Calculated properties

crystal; space group; method; result; experiment
SrTi4(AsO4)6; R-3; r2SCAN; "mean phonon frequency (Sr) 107 cm-1; mean phonon frequency (Ti) 320 cm-1; mean phonon frequency (As) 332 cm-1; mean phonon frequency (O) 459 cm-1"; -
SrGeWO6; P312; r2SCAN; "mean phonon frequency (Sr) 123 cm-1; mean phonon frequency (Ge) 266 cm-1; mean phonon frequency (W) 179 cm-1; mean phonon frequency (O) 469 cm-1"; -
VSi2; Fddd; r2SCAN; mean phonon frequency (Si) 321 cm-1; -
2H-TaSe2; -; r²SCAN+rVV10; "mean phonon frequency 163 cm-1; Debye temperature of the mean phonon frequency 312 K; widest phonon gap 12 cm-1; zero point energy 30.2 meV/atom; isochoric specific heat at 298 K 0.208 J/(g K)"; Debye temperature 202 K (2H, calorimetric, specific heat)
MoO(SO4); P-1; r²SCAN+U; "mean phonon frequency (Mo) 238 cm-1; mean phonon frequency (S) 694 cm-1; mean phonon frequency (O) 504 cm-1"; -
Mg6FeO8; Fm-3m; r²SCAN+U; "mean phonon frequency (Mg) 345 cm-1; mean phonon frequency (Fe) 368 cm-1; mean phonon frequency (O) 463 cm-1"; -
Sr3Ga2As4; C2/c; r²SCAN+rVV10; "mean phonon frequency (Sr) 107 cm-1; mean phonon frequency (Ga) 159 cm-1; mean phonon frequency (As) 149 cm-1"; -
Ba2NiUO6; Fm-3m; r²SCAN+U; "mean phonon frequency (Ba) 98 cm-1; mean phonon frequency (Ni) 207 cm-1; mean phonon frequency (U) 173 cm-1; mean phonon frequency (O) 351 cm-1"; -
Na(C2H5O2N)(NO3); Cc; r2SCAN; "mean phonon frequency (Na) 160 cm-1; mean phonon frequency (C) 896 cm-1; mean phonon frequency (O) 456 cm-1; mean phonon frequency (N) 827 cm-1; mean phonon frequency (H) 1746 cm-1"; -
CaTi4(AsO4)6; R-3; r2SCAN; "mean phonon frequency (Ca) 168 cm-1; mean phonon frequency (Ti) 322 cm-1; mean phonon frequency (As) 332 cm-1; mean phonon frequency (O) 460 cm-1"; -
BeGeN2; Pna21; r2SCAN; "mean phonon frequency (Be) 617 cm-1; mean phonon frequency (Ge) 293 cm-1; mean phonon frequency (N) 635 cm-1"; -
Zr4N; Cmce; r2SCAN; "mean phonon frequency (Zr) 163 cm-1; mean phonon frequency (N) 480 cm-1"; -